DFT results

MACE-MPA-0 (machine-learned potential) predicts that NbTaN₂ (P6̄) (shear strain of +0.75% between the [112̄0] and [11̄00] directions) has a strain energy of 0.160 meV per atom and a σ_shear of 0.610 GPa.

PET-OMat-S (machine-learned potential) gives AlB2N3 (P63/mmc) (remark: doubtful: it includes the strain energy of another functional's geometry) a formation energy of -0.52 eV atom⁻¹.

r2SCAN+SOC gives SnGeSe₄ (P2/m) (+3% (100) biaxial strain) a DOS within ~0.2 eV of EF of 0.160 states/eV per atom.

DFT (PBE) predicts that IrCuAl (Pmmm) has a calculated band gap of 0.00 eV.

DFT (PBEsol) predicts that SnCdPtCa (Amm2) (-1.5% (010) biaxial strain) has a distance from tin to the furthest atom in its first coordination sphere of 3.484 Å and a (010) out-of-plane strain of 1.298 %.

DFT (PBEsol) predicts that CoFeO₂ (P4/mmm) (-1.5% (001) biaxial strain) (remark: not the ground state) has an atomic volume of 9.2 Å3/atom.

DFT (PBE) gives HfZrGe2O8 (I-4) (-1% biaxial strain in the (001) plane) an electron band mass of 0.81 m0.

GFN1-xTB (tight binding) gives Si₄Ge₃Sn (Pm) (-0.75% (100) biaxial strain) an atomic volume of 23.5 Å3/atom.

DFT (PBEsol) predicts that TiZrBa₂O₆ (P4/mmm) (uniaxial ε_[110] = +3%, ε⊥ = 0) (remark: doubtful) has an electron band mass of 0.69 m0.

MS2 gives MgPbO2 (P4mm) a calculated lowest direct bandgap of 2.102 eV.

Experimentally, AlFeCo2 (alloy, Pm-3m) has a formation enthalpy of -90 kJ/mol (298 K, high-temperature direct synthesis calorimetry). PET-OMat-S (machine-learned potential) predicts that AlFeCo₂ (Cmmm) (ordered Cmmm structure with 67% unlike-atom pairs) has a formation energy of -0.34 eV atom⁻¹.

r2SCAN meta-GGA gives GaInCu₂O₄ (P3̄m1) an electron band mass of 0.48 m0.

GLLB-SC gives Ga₂AgNaS₄ (C2/m) (under 1 GPa pressure) a calculated band gap of 2.02 eV.

DFT-LDA gives ZnMg₂O₃ (P6̄m2) (-0.5% (0001) biaxial strain) a calculated lowest direct bandgap of 2.260 eV.

DFT (PBE) gives CdAg₂Li (Fm3̄m) an atomic volume of 18.0 Å3/atom.

When SrTiO3 (cubic, Pm-3m) is measured, the formation enthalpy is -1670.7 kJ/mol (298 K). DFT (PBEsol) predicts that SrTiO3 (Amm2) has a formation energy of -3.24 eV atom⁻¹.